Formula  Symmetry  Case  Functional  Remark  Result  measured
Nd$_{2}$RhAg  P2$_{1}$/m, #11  -  DFT (r2SCAN)  4f moments left out  magnetic moment 0.00 μB per atom  -
Ta$_{4}$CoAs  I422, #97  pair: As Co  a learned potential, in random cells that it relaxed and DFT didn't  -  E$_{ord}$ (MLIP energies, cells relaxed with the MLIP and not DFT) 33 meV per atom  -
Cd$_{2}$TeSe  R3m, #160  -  DFT (r2SCAN)  -  magnetic moment 0.00 μB per atom  -
Mg2AsN3  Cmc21  (100) surface  r²SCAN+rVV10  -  specific surface energy 1.64 J/m²  -
Nb$_{3}$AuAl$_{3}$  Cmcm, #63  -  DFT (r2SCAN)  -  root-mean-square Fermi speed ⟨v_F²⟩^(1/2) 3.68 10⁵ m/s; Drude plasma frequency for E ∥ a 2.82 eV; intraband plasma frequency for b-axis polarisation 2.32 eV; Drude plasma frequency for E ∥ c 3.40 eV  -
Ti$_{8}$ON$_{4}$  P$\bar{4}$m2, #115  -  DFT (r2SCAN)  -  r2SCAN resistivity of a square wire of width 8 nm at 300 K, including any spin-orbit correction 95.9 μΩ-cm; τ$_{Drude}$ (300 K, r2SCAN, SOC-corrected where applicable) 6.7 fs; phonon contribution to the resistivity at 77 K from Ziman's formula with the r2SCAN functional and any spin-orbit coupling (SOC) correction 9.13 μΩ-cm; plasma frequency (r2SCAN, with any SOC correction) 2.92 eV; phonon-limited TCR at 300 K (r2SCAN, including any SOC correction) 0.419 % per K; r2SCAN electrical resistivity anisotropy ratio (max/min, including any SOC correction) 1.17  -
(041)-oriented TbMn$_{4}$Si$_{2}$ surface  Cmmm, #65  -  DFT (r2SCAN)  -  specific surface energy 1.52 J/m²  -
Th2Hg  I4/mcm  -  r²SCAN+rVV10  -  average volume per atom 29.3 Å³/atom  volume 29.13 Å³/atom (diffraction)
AgCd$_{2}$AlTe$_{4}$  I$\bar{4}$2m, #121  -  DFT (r2SCAN)  -  ΔH$_{f}$ -0.50 eV per atom  -
La$_{4}$ZrN$_{5}$  I4, #79  gap: HSE06, wavelength: 248, period: 100, width: 30, height: 150  an index that was given by hand  with an index that was given by hand  ER of the wire-grid polarizer (WGP) at 248 nm 27.4 dB; pass-axis transmittance of the wire grid at 248 nm 44 %; film n at 248 nm 2.08; imaginary part of the film's refractive index at 248 nm 1.68  -
(01$\bar{1}$8)-oriented Fe$_{4}$Zn surface  R$\bar{3}$m, #166  -  DFT (r2SCAN)  -  specific surface energy 2.26 J/m²  -
Ba$_{5}$Mg$_{4}$Zn$_{4}$  I4/m, #87  -  DFT (r2SCAN)  -  K$_{0}$ 23 GPa  -
InSe$_{3}$  P1, #1  -  rev-vdW-DF2  -  ρ 5.06 g/cm^3; signed distance to the hull of all other phases (positive above) 57 meV per atom  -
ZrI$_{2}$  R3m, #160  -  Boltzmann equation in r²SCAN+rVV10  relaxed again to a volume 9% larger than its try's  wave-like tunneling fraction of the lattice thermal conductivity at 300 K from the Boltzmann transport equation with r2SCAN 0.19 %; κ$_{ph}$ anisotropy ratio (max/min, 300 K, r2SCAN-BTE) 10.81; smallest principal value of the lattice thermal conductivity tensor at 300 K from the Boltzmann transport equation with r²SCAN 1.22 W/(m·K); r2SCAN BTE mode-averaged phonon linewidth normalized by frequency at 300 K 0.65 %; isotropic average of the lattice thermal conductivity tensor at 300 K (Boltzmann transport, r2SCAN meta-GGA) 9.17 W/(m·K)  -
ScRh$_{2}$Sn$_{2}$  Pmmn, #59  -  DFT (r2SCAN)  -  ΔH$_{f}$ -0.77 eV per atom  -
Y$_{3}$TaPd$_{12}$  P4/mmm, #123  -  Ziman's formula (on r²SCAN's electron-phonon coupling, with PBEsol's spin-orbit correction)  -  phonon-limited TCR at 300 K (r2SCAN, including any SOC correction) 0.355 % per K  -